Calculations on TaP (I4$_1$md) with rev-vdW-DF2 yield a volume of 15.8 Å³/atom.

Calculations on NiCo$_2$Si$_6$ (I4/mmm) with DFT (r2SCAN) yield a volume of 12.6 Å³/atom.

Calculations on NbO$_2$ (I4$_1$/amd) (uniaxial [001] strain of -1.5%) with DFT (PBEsol) yield a volume of 11.5 Å³/atom. When unstrained NbO2 (I41/a) is measured, the volume is 11.72 Å³/atom (diffraction).

Calculations on W$_4$Ti$_3$ (Fmmm) (uniaxial [001] strain of -1.6%) with EAM (force field) yield a volume of 16.5 Å³/atom.

With DFT (PBE), we obtain for zincblende SiC (+0.5% equibiaxial strain in (001)) a volume of 10.6 Å³/atom. In the lab, unstrained SiC (F-43m) shows a volume of 10.35 Å³/atom (diffraction).

Calculations on TiTaO4 (P-4m2) with SevenNet-l3i5 (machine-learned potential) yield a volume of 10.5 Å³/atom.

Calculations on W$_2$TiCN$_2$ (Amm2) with PET-OMat-S (machine-learned potential) yield a volume of 10.3 Å³/atom.

Calculations on GaIn$_3$SbAs$_3$ (Pmm2) (+1% equibiaxial strain in (001)) with DFT (PBEsol) yield a volume of 28.6 Å³/atom.

With PW91, we obtain for rhombohedral NbKO$_3$ (at 6 gigapascals) a volume of 12.8 Å³/atom. In the lab, NbKO3 (P4mm) at ambient pressure shows a volume of 12.98 Å³/atom (diffraction).

Calculations on Zn$_5$Cu$_4$Ni (P4/mmm) (-0.8% equibiaxial strain in (001)) with DFT (PBE) yield a volume of 12.9 Å³/atom.

With DFT (PBEsol), we obtain for antifluorite Na$_2$O (+1.6% equibiaxial strain in (110)) a volume of 14.4 Å³/atom. As measured, unstrained Na2O (Fm-3m) has a volume of 14.25 Å³/atom (diffraction).

Calculations on In$_4$As$_3$P (P$\bar{4}$3m) with PW91 yield a volume of 28.6 Å³/atom.